Computed values

According to PBE+U, Li2Ni2B2O7 (P-31c) has a V/N of 11.2 Å³/atom.

According to PET-OMat-S (machine-learned potential), Sn3Se2Te (I4/mmm) (remark: without LO-TO splitting) has a highest phonon wavenumber at q = 0 (without LO–TO splitting) of 102 1/cm.

At the DFT-PBE level, ordered Ni2Ge0.5Si0.5 (P-6m2) (pressurized to 6 GPa) shows an electronic density of states near the Fermi level (within about 0.2 eV) of 0.583 states/eV per atom.

According to HSE06@PBE, Ga2TeSe (P-6m2) (-0.8% uniaxial strain along [1-100]) has a calculated bandgap of 0.82 eV. In the lab, GaTe0.5Se0.5 (alloy, monoclinic, C2/m) shows a band gap of 1.8 eV (nanostructure, photoluminescence).